Computed values

r2SCAN+SOC gives In3BN3P (P3m1, trigonal) (biaxially strained by +1% in the (11-20) plane) a calculated band gap E_g of 0.0 eV.
DFT (PBEsol) predicts that Mg3RhGa2 intermetallic (Immm, orthorhombic) has a Debye characteristic temperature from elastic data of 290.7 K.
Stillinger-Weber (force field) gives Cd2STe (Pmn21, orthorhombic) (pressure: 1 GPa) a lowest zone-center optical phonon frequency (negative if imaginary) of 60.07 1/cm.
r2SCAN meta-GGA gives Ag3TaSe2Te2 (Cmm2, orthorhombic) a density of 6.016 g/cc, a mean nearest-neighbour distance of 2.587 Å, a length of lattice vector a of 8.689 Å, a b-axis length of 9.225 Å, a unit-cell parameter c of 6.321 Å and an average distance from the Ag site to its 6 nearest neighbors of 2.853 Å.
PBEsol+DMFT gives Mg6RhIn2 intermetallic (P-62m, hexagonal) a largest long-lived d-shell local moment in the paramagnetic state of 0.027 Bohr magnetons, a maximum instantaneous local moment of a d shell of 0.916 Bohr magnetons and a m*/m_band of 1.012.
vdW-DF3-opt1 predicts that Cs2HfCl4Br2 (C2/m) (+1% biaxial strain in the (100) plane) has a mean atomic volume of 31 Å³/atom.
HSE06+D3(BJ) gives tantalum selenide (Ta2Se) (P4/nmm, tetragonal) a calculated band gap E_g of 0.0 eV. As measured, it has a band gap of 0 eV (a metal, no gap).
RS-DDH predicts that gallium aluminum phosphide (GaAl2P3) (Imm2, orthorhombic) (biaxially strained by +3% in the (001) plane) has a calculated band gap E_g of 1.9 eV.